PBEsol+D3(BJ) predicts that SiBr4 (space group I-43m) has an orientationally averaged effective hole mass (harmonic average) of 2.012 m₀. r2SCAN gives BaCs$_2$O$_2$ (space group P$\bar{1}$, no. 2) a crystallographic density D$_x$ of 4.839 g cm⁻³, an average nearest-neighbour interatomic distance of 2.662 Å, a cell parameter a of 7.718 Å, a b of 8.314 Å, a cell length c of 10.46 Å and an average nearest-neighbor distance at the 3-coordinate Ba site of 2.560 Å. r2SCAN predicts that Cu$_4$YCa (space group F$\bar{4}$3m, no. 216) has a B$_0$ of 81 GPa. r2SCAN+rVV10 predicts that Al$_2$Sr$_6$O (space group Fm$\bar{3}$m, no. 225) has a V/N of 33 A^3/atom. SevenNet-0 (machine-learned potential) gives NiPtRu6 (space group P4/nmm) a min. optical phonon freq. at Γ (imag. as negative) of -120.3 cm-1. SevenNet-l3i5 (machine-learned potential) gives Mo$_3$Co$_5$ (space group P4/mmm, no. 123) (remark: not the ground state; doubtful: it relaxed to a cell whose proportions differ from the given one's by over 8%) a second-order elastic constant C$_{44}$ of 97.51 GPa and a Poisson's ratio ν$_H$ in the Hill approximation of 0.401. PET-OMat-S (machine-learned potential) predicts that InBi (space group P4/nmm) has a V/N of 31 A^3/atom. Measurements on it find a volume of 29.88 Å³/atom (diffraction). r2SCAN predicts that Zn$_4$Mg$_3$CdSe$_8$ (space group P3m1, no. 156) has a V/N of 25 A^3/atom.